Compound, Symmetry, Case, Method, Result, observed
hexagonal YAlO3, P63/mmc, -, r2SCAN, bulk elastic modulus 188 GPa, YAlO3 (Pnma): bulk modulus 204 GPa (room-temperature measured value quoted from Poirier)
K6Mg3As4S16, I-43d, temperature: 300, r2SCAN, "r2SCAN Boltzmann-transport lattice thermal conductivity κ_l along the best-conducting direction at 300 K 0.89 W m⁻¹ K⁻¹; average lattice thermal conductivity κ_L at 300 K without isotope scattering (Boltzmann transport equation, r2SCAN) 0.90 W m⁻¹ K⁻¹; four-phonon (4ph) share of scattering among the phonons responsible for heat transport at 300 K from the Peierls–Boltzmann equation in r2SCAN 9.6 %; Λ_50 at 300 K (phonon BTE, r2SCAN) 50.7 nm; κ_ph,a (300 K, r2SCAN BTE) 0.89 W m⁻¹ K⁻¹; lattice thermal conductivity along the b axis at 300 K (BTE, r2SCAN) 0.89 W m⁻¹ K⁻¹", -
AgBeAuSiTe4, I-4, temperature: 300, r2SCAN, "κ_L,c(300 K) from DFT (r2SCAN) + phonon BTE 0.40 W m⁻¹ K⁻¹", -
cubic spinel Zn2GeO4, -, -, r2SCAN, enthalpy of formation -1.71 eV/atom, -